Calculations on Rh3Ge (space group Pm-3m) (on the lattice of Pd3Ge) with PET-OMat-S (machine-learned potential) yield a bulk modulus B_0 of 155 GPa.

Calculations on YInO3 (space group No. 161) with MACE-MPA-0 (machine-learned potential) yield a bulk modulus B_0 of 145 GPa.

With r2SCAN, we obtain for cubic Laves phase CaPt2 a bulk modulus B_0 of 149 GPa.

With PBE, we obtain for Al3AsSb2 (space group Imm2) a bulk modulus B_0 of 54 GPa.

Calculations on MgGdIr4 (space group F-43m) with PET-OMat-S (machine-learned potential) yield a bulk modulus B_0 of 195 GPa.

Calculations on KRbCu2O3 (space group R-3m) with PBE yield a bulk modulus B_0 of 21 GPa.

With Stillinger-Weber (force field), we obtain for Cd7S6Se (space group No. 160) a bulk modulus B_0 of 60 GPa.

Calculations on GaAl2AsSb2 (space group No. 44) with PBEsol yield a bulk modulus B_0 of 58 GPa.

With MACE-MPA-0 (machine-learned potential), we obtain for TiIrO4 (space group No. 47) a bulk modulus B_0 of 213 GPa.

Calculations on MgZr2N3Cl (space group No. 123) with r2SCAN yield a bulk modulus B_0 of 166 GPa.

Calculations on TlCaCl3 (space group No. 221) with LDA yield a bulk modulus B_0 of 35 GPa.

With PET-MAD-S 1.6 (machine-learned potential), we obtain for HfVRe (space group No. 74) a bulk modulus B_0 of 177 GPa.

Experimentally, CdTe (Fm-3m) has a bulk modulus of 68.7 GPa (6-coordinate, high-pressure phase). With r2SCAN, we obtain for rock-salt CdTe (space group Fm-3m) a bulk modulus B_0 of 54 GPa.

Calculations on LiRuZn2 (space group No. 225) with MACE-MPA-0 (machine-learned potential) yield a bulk modulus B_0 of 91 GPa.

With MACE-MPA-0 (machine-learned potential), we obtain for LiAg2Cd (space group No. 225) a bulk modulus B_0 of 50 GPa.

Calculations on CdHg4ZnTe6 (space group Cm) with PBEsol yield a bulk modulus B_0 of 43 GPa.

With PBEsol, we obtain for InGaAlP3 (space group No. 44) a bulk modulus B_0 of 79 GPa.

Calculations on GeWO5 (space group No. 38) with PET-OMat-S (machine-learned potential) yield a bulk modulus B_0 of 166 GPa.

With r2SCAN, we obtain for B2 W0.5Mo0.5 (space group No. 221) a bulk modulus B_0 of 296 GPa.

Calculations on InGa2YN4 (space group P3m1) with PET-MAD-S 1.6 (machine-learned potential) yield a bulk modulus B_0 of 143 GPa.

In the lab, GaP (F-43m) shows a bulk modulus of 88.7 GPa. With PBEsol, we obtain for zinc blende GaP (space group No. 216) a bulk modulus B_0 of 85 GPa.

Calculations on MgCu2-type ScAl2 with MACE-MPA-0 (machine-learned potential) yield a bulk modulus B_0 of 98 GPa.

Calculations on Ti2PbSnO6 (space group R-3) with PBE yield a bulk modulus B_0 of 90 GPa.

Calculations on B3NPAs (space group No. 156) with PBEsol yield a bulk modulus B_0 of 181 GPa.